Simulation summary

| Compound | Space group | experiment | Functional | Result |
|---|---|---|---|---|
| Eu2Ta5O9 | P4/mmm, #123 | - | DFT (r2SCAN) | bulk elastic modulus 216 GPa |
| Al2Se3 | Pnma, #62 | - | a learned potential, which relaxed it where DFT didn't | MLIP equilibrium volume V_0 25.34 Å³/atom; formation energy (MLIP relaxation, no DFT) -1.030 eV per atom; ML-potential energy above competing phases at the potential's own optimised structure 32 meV per atom |
| CdMnO3 | R-3, #148 | - | r2SCAN+U | average volume per atom 11.3 Å³/atom |
| NaMg2InSe4 | R-3m | - | r2SCAN+rVV10 | E_form -1.22 eV per atom |
| HfPt2B | P6_222, #180 | - | DFT (r2SCAN) | theoretical density 15.88 g cm⁻³; crystal binding energy relative to isolated atoms 6.78 eV per atom; DOS(E_F) 0.47 per eV per atom |
| CuVF8 | C2/m, #12 | - | r2SCAN+U | theoretical density 3.15 g cm⁻³ |
| CaLa2VO6 | P2_1/c, #14 | - | r2SCAN+U | maximum local magnetic moment 0.79 Bohr magnetons; saturation magnetization 0.09 T; ferromagnetic stabilization energy relative to the lowest competing magnetic order 1 meV per magnetic atom |
| RaYCuSe3 | Cmcm, #63 | - | DFT (r2SCAN) | E_form -1.81 eV per atom |
| KAg2AsO4 | I-42m, #121 | volume = 15.42 Å³/atom (293 K, diffraction) | DFT (r2SCAN) | average volume per atom 15.3 Å³/atom |
| Zr5O | P-3, #147 | - | DFT (r2SCAN) | theoretical density 6.57 g cm⁻³; crystal binding energy relative to isolated atoms 6.19 eV per atom; DOS(E_F) 0.841 per eV per atom |
| AgP2 | P2_1/c, #14 | density = 5.01 g/cm³ | HSEsol | computed lowest direct bandgap 1.32 eV; theoretical density 5.12 g cm⁻³; energy above the convex hull of competing phases -10 meV per atom |
| HoAu3 | Pmmn | - | DFT (PBE) | theoretical density 15.72 g cm⁻³; energy above the convex hull of competing phases -22 meV per atom; DOS(E_F) 0.34 per eV per atom |
| Ba3SrCuO5 | Imm2, #44 | - | DFT (r2SCAN) | theoretical density 5.93 g cm⁻³; energy above the convex hull of competing phases 22 meV per atom; crystal binding energy relative to isolated atoms 5.04 eV per atom |
| HgIrF6 | R-3, #148 | - | DFT (r2SCAN) | maximum local magnetic moment 0.52 Bohr magnetons; saturation magnetization 0.00 T; ferromagnetic stabilization energy relative to the lowest competing magnetic order 0.0 meV per magnetic atom |
| ScCuAl2 | Cmcm | - | DFT (r2SCAN) | theoretical density 4.15 g cm⁻³; crystal binding energy relative to isolated atoms 4.26 eV per atom; DOS(E_F) 0.44 per eV per atom |
| Ba4Ca2Bi3 | I4/mmm, #139 | - | DFT (r2SCAN) | E_form -1.02 eV per atom |